DFT results

r2SCAN run on RbGa3 in I-4m2 finished: pressure derivative of the band gap = -20.2 meV/GPa, theoretical dE_g/d ln V = 0.76 eV, theoretical hydrostatic deformation potential of the lowest direct gap (dE/d ln V) = 0.55 eV, hydrostatic bulk modulus = 37.7 GPa
r2SCAN run on Ca2Mg12In7 in P-3 finished: DOS at EF = 0.34 per eV per atom
r2SCAN run on YbMo2Al4 in I4/mmm finished: bulk modulus B0 = 133 GPa
r²SCAN+U run on orthoferrite EuFeO3 in Pnma finished: E_f = -2.51 eV per atom [lab value: formation enthalpy = -1286 kJ/mol (298.15 K, solid-state electrochemical cells and DSC)]
r2SCAN run on NaSr2IrO6 in P21/c finished: absolute value of the nuclear quadrupole coupling constant of strontium = 25.2 MHz, highest pure quadrupole resonance frequency of strontium = 4.13 MHz
r²SCAN+rVV10 run on FeInUSe3 in Cmcm finished: total magnetic moment per atom = 0.17 μB per atom
r2SCAN run on Ta5VW4 in P4/mmm finished: Fermi-level density of states g(EF) in the presence of SOC = 0.85 per eV per atom, cohesive energy Ec including the spin-orbit interaction = 7.34 eV per atom
r²SCAN+rVV10 shifted to the HSE06 gap run on C14H11N3S in C2 finished: real part of the refractive index at 589 nm with the electric field 48° off the a axis = 1.94, refractive index along the b axis at 589 nm = 1.95, principal index of refraction at λ = 589 nm with vibration direction 17° from c = 2.04
r2SCAN run on Ba2Ag3Al5 in Ibam finished: DOS at EF = 0.46 per eV per atom
HSE06 run on Sc2TaNbC4 in P2/m finished: bandgap calculated with spin–orbit coupling (SOC) = 0.00 eV
r2SCAN run on La3Rh7As4 in C2/m finished: n(As 4s) per atom summed over filled states = 1.5, occupied As 4s band centre relative to EF = -11.90 eV, n(As 4p) per atom summed over filled states = 3.4, occupied As 4p band centre relative to EF = -4.35 eV
r2SCAN run on Sc3Co6P5 in Pmmn finished: average Bader volume of Sc = 10.1 Å3, average Bader volume of Co = 11.4 Å3, average Bader volume of P = 16.1 Å3
r²SCAN+rVV10 run on C16H24N2NiO10S2 in P-1 finished: Ni magnetic moment = 1.68 Bohr magnetons
r2SCAN run on Nb2PdSn in P21/m finished: average Bader volume of Nb = 16.8 Å3, average Bader volume of Pd = 19.6 Å3, average Bader volume of Sn = 19.7 Å3
r2SCAN run on Mn3Fe2Si3 in P63/mcm finished: Mn magnetic moment = 3.20 Bohr magnetons, Fe magnetic moment = 1.89 Bohr magnetons, Si magnetic moment = -0.15 Bohr magnetons [lab value: ordered moment = 1 μB (for Mn, 20 K, neutron powder diffraction); Mn3Fe2Si3 (alloy, P63/mcm): ordered moment = 0.83 μB (for Fe, 20 K, neutron powder diffraction)]
r²SCAN+rVV10 run on K2BaCaSb2 in Pmc21 finished: n(K 3p) per atom summed over filled states = 6.0, barycentre of the filled part of the K 3p band referenced to the valence band edge Ev = -14.57 eV, n(Ba 5p) per atom summed over filled states = 6.0, barycentre of the filled part of the Ba 5p band referenced to the valence band edge Ev = -13.26 eV, n(Sb 5s) per atom summed over filled states = 1.8, barycentre of the filled part of the Sb 5s band referenced to the valence band edge Ev = -7.62 eV